Calculated properties

At the mBJ level, Ta2NiS5 (Cmcm) (on the r2SCAN+rVV10 structure) shows a computed bandgap of 0.09 eV. As measured, it has an optical gap of 0.27 eV (for direct transitions, at an unstated temperature, by infrared spectroscopy, on a single crystal).
At the MS2 level, Cr3C2 (Pnma) shows a spin magnetic moment of Cr of 1.31 Bohr magnetons and a spin magnetic moment of C of 0.07 Bohr magnetons.
According to HSE06, InSb2Se4Br (C2/m) has a computed E_g^dir of 1.72 eV. When it is measured, the band gap is 1.35 eV (UV-vis diffuse reflectance).
At the B3LYP level, HgCl2 (Pnma) (remark: it relaxed far from the starting structure) shows a computed bandgap of 4.73 eV. When it is measured, the optical gap is 4.45 eV (300 K, optical absorption edge).
According to PBE+D3, double perovskite Ca2AlNbO6 has an optical permittivity ε_opt of 4.58.
According to RPBE, galena (PbS) (Fm-3m) has a ΔH_f of -0.51 eV/atom. When it is measured, the formation enthalpy is -24 kcal/mol (galena, 298 K).
At the MS2 level, Nb5Si3 (I4/mcm) shows a lattice parameter a of 6.565 Å and a cell length c of 11.857 Å. Measurements on Nb5Si3 (I4/mcm) find a = 6.56 Å (α, Cr5B3 type).
According to HSEsol, Cu3Mg(OH)6Cl2 (P-3m1) has a computed bandgap of 3.65 eV.
At the r2SCAN level, A15 Cr3Si shows a C33 of 384 GPa, a C44 of 149 GPa and a C66 of 149 GPa. Experiment gives it a C44 of 128.7 GPa (single crystal, ultrasonic wave speeds).
At the BEEF-vdW level, ErPt2 (Fd-3m) shows an average volume per atom of 19.0 Å³/atom. As measured, it has a volume of 18.11 Å³/atom (diffraction).
At the r²SCAN+D4 level, Cr (Im-3m) shows a C33 of 316 GPa, a C44 of 110 GPa and a C66 of 110 GPa. Experiment gives it a C44 of 100.8 GPa (single crystal, 300 K).
At the PET-MAD, Reuss's bound at 300 K, on a structure that the potential relaxed and DFT didn't level, B1 NaBr shows a bulk modulus K of 20 GPa. When NaBr (Fm-3m) is measured, the bulk modulus is 19.9 GPa (298 K).
At the PBEsol level, olivine LiMgPO4 shows a ΔH_f of -2.62 eV/atom.
At the PBE level, Ba2ZrS4 (I4/mmm) shows a ΔH_f of -1.94 eV/atom.
According to LDA, ureyite (NaCrSi2O6) has a C33 of 287 GPa, a C44 of 65.9 GPa and a C66 of 102 GPa.
According to vdW-DF2, NaBrO3 (P213) has a polycrystalline shear modulus G of 18.5 GPa, a polycrystalline Young's modulus E of 46.5 GPa, a Poisson's ratio (polycrystalline average) of 0.256, a C11 of 60.0 GPa, a C12 of 17.6 GPa and a C13 of 17.6 GPa. Experiment gives it a shear modulus of 16.68 GPa (cubic, single crystal, 298 K, Hill average of single-crystal constants, adiabatic, ultrasonic pulse), a Poisson's ratio of 0.263 (cubic, single crystal, 300 K, Hill average of single-crystal constants, adiabatic, ultrasonic pulse), a C11 of 55.7 GPa (single crystal, 298 K, ultrasonic) and a C12 of 19.1 GPa (cubic, single crystal, 298 K).
At the B3LYP level, chalcopyrite ZnGeAs2 (I-42d) shows a computed E_g^dir of 0.77 eV. Experiment gives it a band gap of 1.15 eV.
According to r²SCAN+D3, CaC2-type LuC2 has a ΔH_f of -0.32 eV/atom. Experiment gives LuC2 (I4/mmm) a formation enthalpy of -117 kJ/mol (298 K).
At the HSE06+D3 level, wolframite-type MgMoO4 (P2/c) (remark: of the electrons alone, at long wavelengths) shows a refraction index of 2.05 and a Δn of 0.223. Experimentally, MgMoO4 (C2/m) has a refractive index of 1.83 (powder, at 589 nm, middle principal value, grain immersion in white light).
According to MS2, ilmenite FeTiO3 has a C33 of 282 GPa, a C44 of 124 GPa and a C66 of 88.3 GPa.
At the optB88-vdW level, RbBiGeS4 (P21/c) shows a computed bandgap of 1.77 eV. In the lab, RbBiGeS4 (monoclinic) shows a band gap of 2.23 eV.
According to PBEsol, Rh2Si (Pnma) has a ΔH_f of -0.77 eV/atom.
According to r²SCAN+D4, inverse spinel CoGa2O4 (Imma) has a ΔH_f of -1.87 eV/atom.
At the BEEF-vdW level, Tl4Ta2S11 (P-1) shows a lattice parameter a of 8.399 Å, a b of 9.209 Å, a cell length c of 13.654 Å, a lattice angle α of 71.58 degrees, a β of 88.87 degrees and a unit-cell parameter γ of 84.75 degrees.